{"formula": "Ag₃In", "sg": "No. 187", "xc": "DFT-r2SCAN", "calculated VBM–CBM gap [eV]": 0.00}
{"formula": "Sn5S3Se7", "sg": "P3m1", "xc": "HSE06@PBE", "calculated VBM–CBM gap [eV]": 1.29}
{"formula": "Na₅PH₂", "sg": "No. 123", "xc": "HSE06@PBE", "calculated VBM–CBM gap [eV]": 1.06}
{"formula": "CdSnMgO3", "sg": "P4mm", "xc": "PBE+D3(BJ)", "calculated VBM–CBM gap [eV]": 0.85}
{"formula": "AuInHf₂O₆", "sg": "No. 123", "xc": "SCAN", "calculated VBM–CBM gap [eV]": 0.00}
{"formula": "PbSiP₂", "sg": "No. 156", "case": "-0.8% biaxial strain in the (0001) plane", "xc": "HSEsol", "calculated VBM–CBM gap [eV]": 0.60}
{"formula": "TaTiN₂", "sg": "No. 123", "xc": "revPBE", "calculated VBM–CBM gap [eV]": 0.00}
{"formula": "anatase TiO2", "sg": "I41/amd", "case": "-1% biaxial strain in the (110) plane", "lab value": "unstrained TiO2 (anatase, I41/amd): band gap = 3.2 eV (bulk value)", "xc": "GW (G0W0 from PBE)", "calculated VBM–CBM gap [eV]": 3.54}
{"formula": "CdMnSSe", "sg": "No. 156", "case": "spins alternating (0001) planes", "xc": "DFT-HSE06", "calculated VBM–CBM gap [eV]": 1.59}
{"formula": "MoSSe", "sg": "No. 186", "case": "+1.6% uniaxial strain along [1-100], other dimensions held", "lab value": "MoSSe (Janus 1H monolayer, P3m1): optical gap = 1.75 eV (monolayer, 77 K, photoluminescence)", "xc": "GW (G0W0 from PBE)", "remark": "doubtful", "calculated VBM–CBM gap [eV]": 1.00}
{"formula": "NaCuTaNbO₆", "sg": "No. 146", "xc": "PBE0", "calculated VBM–CBM gap [eV]": 2.77}
{"formula": "CdCoF₄", "sg": "No. 65", "case": "on the lattice of MgCoF4", "xc": "mBJ", "calculated VBM–CBM gap [eV]": 4.76}
{"formula": "wurtzite AlP", "lab value": "AlP (zincblende, F-43m): band gap = 2.52 eV (300 K, indirect)", "xc": "GW (G0W0 from PBE)", "calculated VBM–CBM gap [eV]": 2.75}
{"formula": "PbMgSSe", "sg": "Pm", "xc": "LDA (VWN)", "calculated VBM–CBM gap [eV]": 0.00}
{"formula": "tetragonal BaTiO₃", "sg": "No. 99", "case": "-3% uniaxial strain along [001], other dimensions held", "lab value": "unstrained BaTiO3 (tetragonal, P4mm): band gap = 3.3 eV", "xc": "DFT-HSE06", "calculated VBM–CBM gap [eV]": 3.23}
{"formula": "rock-salt ScN", "sg": "Fm-3m", "lab value": "band gap = 0.9 eV", "xc": "DFT-HSE06", "calculated VBM–CBM gap [eV]": 0.91}
{"formula": "Mg₂TlInH₆", "sg": "No. 123", "case": "+3.6% biaxial strain in the (100) plane, other dimensions held", "xc": "DFT-PBE", "calculated VBM–CBM gap [eV]": 0.38}
{"formula": "Co₃Ni₅Si₈", "sg": "No. 6", "case": "+1% uniaxial strain along [001]", "xc": "LAK", "calculated VBM–CBM gap [eV]": 0.00}
{"formula": "HfTiZr₂O₈", "sg": "No. 121", "case": "+0.75% biaxial strain in the (001) plane", "xc": "B3LYP", "calculated VBM–CBM gap [eV]": 5.34}
{"formula": "La₃YAl₄O₁₂", "sg": "No. 229", "xc": "SCAN", "calculated VBM–CBM gap [eV]": 3.86}
{"formula": "PbZn₃S₄", "sg": "No. 156", "case": "on the lattice of CdZn3S4", "xc": "B3LYP", "calculated VBM–CBM gap [eV]": 2.15}
{"formula": "PbSnO₂", "sg": "No. 36", "case": "at 4.5 GPa", "xc": "rVV10", "calculated VBM–CBM gap [eV]": 1.32}
{"formula": "ordered Mg₀.₆Cd₀.₄O", "sg": "No. 71", "case": "on the lattice of Mg3Zn2O5", "xc": "DFT-r2SCAN", "calculated VBM–CBM gap [eV]": 2.36}
{"formula": "ordered W₀.₅Mo₀.₅S₂", "sg": "No. 187", "lab value": "W0.5Mo0.5S2 (alloy, P63/mmc): band gap = 1.4 eV (photoluminescence at ambient conditions)", "xc": "GW (G0W0 from PBE)", "calculated VBM–CBM gap [eV]": 1.42}